| crystal | space group | method | result | measured |
|---|---|---|---|---|
| Ca$_{2}$CoFeO$_{6}$ | P2$_{1}$/c | r2SCAN+U | density 4.55 g/cm^3; E$_{compound}$ − E$_{competing}$ phases 52 meV/atom; N(E$_{F}$) 0.02 per eV per atom | - |
| CsAgCl3 | I4/mmm | PBE | volume 30.2 Å³ per atom | volume 28.23 Å³/atom (diffraction) |
| Fe$_{2}$OF$_{4}$ | P2/m | r2SCAN+U fit to orders, Monte Carlo | antiferromagnetic ordering temperature T_N by total-energy mapping 450 K | - |
| iodine pentoxide | C2/c | r2SCAN+D4 | net spin moment 0.00 μ_B/atom | - |